| Crystal | Symmetry | Case | Method | Remark | Vacuum work function [eV] | experiment |
|---|---|---|---|---|---|---|
| HfSeTe | P3m1 | sheet, 2 layers | PBE | doubtful | 4.82 | - |
| Ti2ZrCN2(110) surface | I4/mmm | slab thickness = 4.4 Å | PBEsol | - | 2.76 | - |
| Cu-Al compound Cu5Al | P2/m | (001) face, slab thickness = 19.0 Å | PBEsol | - | 4.94 | - |
| BaSi2 | P6/mmm | (11-20) surface, 6.1 Å film | PBE | - | 2.84 | - |
| Ni-Mg compound NiMg | Pm-3m | (110) face, slab thickness = 10.6 Å | LDA | - | 3.96 | - |
| Hf-Zr-Ni-Al compound HfZr2Ni3Al3 | Amm2 | (010) face, slab thickness = 5.9 Å | PBEsol | - | 3.73 | - |
| Ta2VC3 (tantalum vanadium carbide) | Immm | (010) face, slab thickness = 8.7 Å | PBE | - | 3.89 | - |
| B2 CoFe(110) surface | Pm-3m | slab thickness = 7.9 Å | LDA | - | 4.97 | - |
| PtBi2 | I4/mmm | (100) surface, 10.2 Å film | PBEsol | - | 4.39 | - |
| CrB-type NiB(001) surface | - | slab thickness = 7.4 Å | PBEsol | - | 5.25 | - |
| Ti2CSi(100) surface | Pmn21 | slab thickness = 8.9 Å | PBE | - | 3.84 | - |
| VMoN2 | P-6m2 | (11-20) surface, 4.2 Å film | optB88-vdW | - | 4.35 | - |
| NbSiC2 | R3m | (11-20) surface, 9.6 Å film | LDA | - | 4.31 | - |
| C | R-3m | sheet, 2 monolayers | rev-vdW-DF2 | doubtful | 4.43 | C (graphene monolayer, P63/mmc): work function 4.47 eV (monolayer, UPS) |
| tr3-CaSi2(10-11) surface | - | slab thickness = 12.9 Å | PBEsol | - | 3.93 | - |
| fcc Co(111) surface | - | slab thickness = 10.0 Å | PBEsol | - | 5.20 | Co (fcc, Fm-3m): work function 5 eV |
| 3R-NbS2 | - | sheet, 2 monolayers | PBE+D3(BJ) | - | 6.08 | - |
| Li5Al4 | P-3m1 | (10-10) surface, 7.7 Å film | PBE+D3(BJ) | - | 3.37 | - |
| ThFe2CSi(100) surface | Cmcm | slab thickness = 3.9 Å | r2SCAN+rVV10 | - | 4.06 | - |
| Pb2SSe(11-20) surface | R-3m | slab thickness = 6.4 Å | PBE | doubtful: the cell's symmetry or starting geometry may have kept it from a lower structure | 4.31 | - |
| YAs | - | (001) film, about 12 Å thick | PBE | - | 3.94 | - |
| IrPd2NiGe2 (iridium palladium nickel germanide) | P-4m2 | (001) face, slab thickness = 19.1 Å | PBEsol | - | 4.79 | - |
| CeSi | Pnma | (010) surface, 5.8 Å film | PBEsol | - | 3.25 | - |
| La-Ga compound LaGa2 | - | (10-11) film, thickness ≈ 9 Å, Li substituted for the outermost Ga | PBEsol | - | 2.16 | - |
| Te-I(0001) surface | - | slab thickness = 8.0 Å | PBE+D3(BJ) | - | 5.07 | Te (P3121): work function 4.95 eV |
| WP2 | Cmc21 | (010) surface, 22.3 Å film | revPBE | - | 4.73 | - |
| B2 PdCu(110) surface | Pm-3m | slab thickness = 18.8 Å | LDA | - | 5.46 | - |
| HfSn | R-3m | (11-20) surface, 6.4 Å film | PBEsol | - | 3.60 | - |
| CrSe (chromium selenide) | P63/mmc | (11-20) face, slab thickness = 7.4 Å | PBE | not the ground state | 4.12 | - |
| TiSnS3Se | Pm | sheet, 1 ML | PBE+D3(BJ) | doubtful | 5.94 | - |
| Al-Cu compound AlCu | - | (100) film, thickness ≈ 9 Å, Ti substituted for the outermost Al | PBEsol | - | 3.74 | - |
| Ca-Cd compound CaCd3 | - | (111) film, thickness t ≈ 13 Å | PBEsol | - | 3.41 | - |